Simulation summary

| Compound | Symmetry | System | Functional | Remark | Result | observed |
|---|---|---|---|---|---|---|
| Mn4CuO8 | No. 166 | - | DFT (PBEsol) | doubtful | density of states within about 0.4 eV of the Fermi energy 0.395 states/eV per atom; near-E_F spin polarization -72.71 % | - |
| ZnCu3PdV3 | No. 99 | - | revPBE | - | mean atomic volume 13.6 Å³/atom | - |
| Bi4SnTe7 | No. 164 | - | rev-vdW-DF2 | - | E_form -0.24 eV/atom | formation enthalpy = -255.8 kJ/mol (298 K, EMF) |
| Sc3AlO6 | R3 | - | DFT (LDA) | doubtful | average electron effective mass 2.38 m_e | - |
| Ni6Ge2P | No. 189 | at 4 GPa | DFT (LDA) | - | density of states within about 0.2 eV of the Fermi energy 0.210 states/eV per atom | - |
| Ga3InSe3S | No. 156 | at 4.5 GPa | r2SCAN+D3(BJ) | - | average electron effective mass 0.55 m_e | - |
| Fe4CoNi | Amm2 | - | DFT (PBE) | - | cell length a 4.010 Å; lattice parameter b 2.901 Å; lattice constant c 11.97 Å; crystallographic density D_x 8.131 g/cm^3; avg. NN distance r_NN 2.455 Å; minimum first-shell coordination distance d_min of Co 2.447 Å | - |
| FeNi | No. 166 | +1% (0001) biaxial strain | DFT (PBE) | doubtful | energy difference ΔE with respect to the unstrained lattice 2.292 meV per atom | - |
| ZrSi3C2Ge2 | No. 156 | at 6 GPa | rev-vdW-DF2 | - | mean atomic volume 14.5 Å³/atom | - |
| beta-thorium disilicide | - | - | DFT (r2SCAN) | - | crystallographic density D_x 7.815 g/cm^3; avg. NN distance r_NN 2.638 Å; cell length a 4.114 Å; lattice constant c 4.177 Å; shortest interatomic distance involving Th 3.163 Å | density = 7.78 g/cm³ (β, hexagonal, theoretical (X-ray) density), a = 3.985, c = 4.22 Å (diffraction) |
| FeCuSeTe | No. 25 | -1.6% (001) biaxial strain | rev-vdW-DF2 | - | cell length a 3.821 Å; lattice parameter b 3.822 Å; lattice constant c 5.792 Å; crystallographic density D_x 6.399 g/cm^3; avg. NN distance r_NN 2.456 Å; minimum first-shell coordination distance d_min of Se 2.412 Å | - |
| TiHf3O8 | No. 121 | - | DFT (PBE) | - | cell length a 5.034 Å; lattice constant c 10.46 Å; crystallographic density D_x 8.906 g/cm^3; avg. NN distance r_NN 1.981 Å | - |
| Zn8S5Se3 | No. 156 | +2% (0001) biaxial strain | PET-MAD-S 1.6 (machine-learned potential) | - | mean atomic volume 21.3 Å³/atom | - |
| rhombohedral bismuth triiodide | - | - | r2SCAN+rVV10 | - | calculated minimum direct band gap 2.683 eV | smallest direct gap = 1.96 eV (single crystal, spectroscopic ellipsometry) |
| In6Ag4Rb | No. 187 | - | PET-OMat-S (machine-learned potential) | - | mean atomic volume 25.3 Å³/atom | - |
| Sn2Pd5Mn3 | No. 166 | - | DFT (PBE) | - | mean atomic volume 16.3 Å³/atom | - |
| Ti2CoCu | P4/mmm | - | EAM (force field) | - | bulk elastic modulus 122 GPa | - |
| Sn2Cu5Pd | No. 6 | -1% [100] uniaxial strain | DFT (r2SCAN) | - | density of states within about 0.2 eV of the Fermi energy 0.297 states/eV per atom; energy difference ΔE with respect to the unstrained lattice 0.542 meV per atom; uniaxial stress σ (positive in tension) -1.256 GPa | - |
| NbTaLu2O8 | No. 3 | - | DFT (PBE) | - | minimum first-shell coordination distance d_min of Lu 2.263 Å; longest Lu–neighbour distance in the first coordination sphere 2.560 Å | - |
| MnRuAs | P-62m | at 6 GPa | DFT (PBEsol) | - | mean atomic volume 13.8 Å³/atom | MnRuAs (P-62m) at ambient pressure: volume = 14.76 Å³/atom (diffraction) |
| Ni2GaSb | Pmn21 | - | DFT (PBE) | - | mean atomic volume 15.8 Å³/atom | - |
| Cu5Ta2Ti3 | No. 156 | - | PET-OMat-S (machine-learned potential) | without LO-TO splitting | highest optical phonon frequency at Γ 250 cm-1 | - |
| B1 lithium chloride | - | - | DFT (PBE) | without LO-TO splitting | highest optical phonon frequency at Γ 178 cm-1 | LiCl (Fm-3m): highest zone-centre phonon = 201 cm⁻¹ (film, far-infrared transmission) |
| HfTi2VO8 | Imm2 | - | DFT (r2SCAN) | - | magnetic moment 0.08 μB/atom | - |
| Tl2Mn4O9 | C2/m | - | DFT (r2SCAN) | - | calculated gap between occupied and unoccupied bands at the sampled k-points (may overestimate the band gap, reported as 0 below 0.1 eV) 0.00 eV | - |
| Pd4C | No. 221 | - | DFT (PBE) | - | E_form 0.23 eV/atom | - |
| GeSi3 | No. 160 | - | DFT (PBE) | - | lowest zone-centre optic mode frequency (negative when imaginary) 95.56 cm-1 | - |
| PbScPI2 | No. 187 | - | r2SCAN+rVV10 | - | E_form -0.73 eV/atom | - |
| Ti4ZrN5 | No. 166 | - | PET-OMAD-S (machine-learned potential) | - | bulk elastic modulus 261 GPa | - |
| Sn4Cu3Au | No. 10 | at 4.5 GPa | DFT (PBE) | - | cell length a 5.136 Å; lattice parameter b 4.181 Å; lattice constant c 7.250 Å; crystallographic density D_x 9.198 g/cm^3; avg. NN distance r_NN 2.617 Å; minimum first-shell coordination distance d_min of Sn 2.637 Å | - |
| Hf2CaBaO6 | No. 123 | at 3 GPa | DFT (PBE) | - | dilatation ΔV/V -1.807 % | - |
| Mo2W2SeTe7 | No. 6 | -1% [010] uniaxial strain | rev-vdW-DF2 | - | mean atomic volume 24.7 Å³/atom | - |